Compound, Space group, Case, Functional, Remark, Result, measured
rhombohedral Ge1 Ru4 Si3, "R3, No. 146", "aluminum incorporated on the germanium sublattice, 1 of 4 replaced", r²SCAN, -, lattice constant a 6.673 angstrom; unit-cell parameter c 8.298 angstrom; avg. dopant–NN distance (13 neighbors) 2.722 angstrom; relative change in volume per atom -0.302 %, -
monoclinic Nb1 S5 Se3 W3, "Cm, No. 8", "two-dimensional structure, layer number N = 1", PBE+D3(BJ), -, DOS within ~0.2 eV of EF 0.452 states/eV per atom, -
trigonal Li1 Ni1 O1 S1, "P3m1, No. 156", -, GGA-PBE, -, DOS within ~0.2 eV of EF 0.533 states/eV per atom; mean magnitude of the group velocity on the Fermi surface 3.045 10⁵ m/s, -
cubic Cu2 O1, "Pn-3m, No. 224", -, PBE+U, -, shear modulus (VRH average) 2.81 GPa; Young's modulus (Voigt–Reuss–Hill average) 8.34 GPa; elastic constant C11 103.4 GPa; elastic constant C12 98.00 GPa; elastic constant C44 2.89 GPa; νH 0.486, "shear modulus = 10.3 GPa (single crystal, ultrasonic), Young's modulus = 30.12 GPa, C11 = 116.5 GPa (pulse-echo), C12 = 105 GPa, C44 = 13.6 GPa (cuprite, 293 K), Poisson's ratio = 0.453 (Cu2 O1 type, 293 K, Hill average from single-crystal elastic constants, ultrasonic pulse)"
orthorhombic Mn2 Ni9 Pt1, "Cmmm, No. 65", -, SCAN, doubtful: it includes the strain energy of another functional's geometry, ΔHf -0.17 eV/atom, -
tetragonal Ag1 Cu1 I2, "P-4m2, No. 115", -, PBE0, -, calculated energy band gap 3.12 eV, -
Mg2HgZn2Te5, R3m, -, GGA-PBE, without LO-TO splitting, highest-frequency Γ mode without LO–TO splitting 274 cm-1, -
HfZrCN, R3m, -, GGA-PBEsol, -, lattice constant a 3.242 angstrom; unit-cell parameter c 15.89 angstrom, -
NiO, Fm-3m, "(001) surface, 4.1 Å film", GGA-PBE, not the ground state, magnetic moment 0.84 μB per atom, -
rhombohedral As2 Be1 Sn1, "R3m, No. 160", "(11-20) face, 7.9 Å slab", LDA, -, ⟨dNN⟩ 2.307 angstrom; slab thickness d between the centres of the outermost atoms 6.539 angstrom; shortest interatomic distance 2.175 angstrom, -
hexagonal antiperovskite Ba3NSb, -, -, GGA-PBE, -, lattice constant a 7.624 angstrom; density 5.396 g/cm^3; average distance from Sb to its 12 nearest neighbors 3.939 angstrom, "a = 7.533, c = 6.644 Å (Guinier powder XRD)"
GaAlO3, R3c, "Pb substituting for Al, 1 in 8", BLYP, -, cell spin magnetic moment 0.926 Bohr magnetons; maximum local spin moment 0.245 Bohr magnetons, -
GeSi5N8, I-4, "Ce substituting for Si (site 1 of 2), 1 in 10", PBE+D3(BJ), doubtful, calculated largest Eg near the Fermi energy 0.705 eV, -
tetragonal Al2 Nb1 Ni1, "I-4m2, No. 119", "(100) face, 5.7 Å slab", r²SCAN, -, work function φ 4.28 eV, -
In4GaP5, R3m, "(11-20) surface, 4.1 Å film", GGA-PBE, -, IP 5.50 eV, -
TiSnSe4, Imma, "(110) surface, 5.2 Å film", MACE-MPA-0 (machine-learned potential), -, surface energy γ 0.18 J m⁻², -